DFT results

(0001)-oriented trigonal scandium oxide surface in P-3m1, no. 164, 11.1 Å thin film | hybrid DFT (HSE06) | calculated smallest direct gap: 5.686 eV; vs measured: bulk Sc2O3 (bixbyite, Ia-3): band gap 6.3 eV
alpha-PbO2-type SnO2 in Pbcn, (100) surface, 7.1 Å film | DFT (PBE) | calculated smallest direct gap: 1.429 eV; vs measured: SnO2 (Pbcn): band gap 3.79 eV (film, (100) face, optical transmittance)
(11-20)-oriented rhombohedral AlInPAs surface in R3m, no. 160, 6.2 Å thin film | DFT (PBE) | calculated smallest direct gap: 0.536 eV
(0 1 0)-oriented monoclinic Pb3Se2Te surface in C2/c, no. 15, 13.2 Å thin film | AM05 | calculated smallest direct gap: 0.822 eV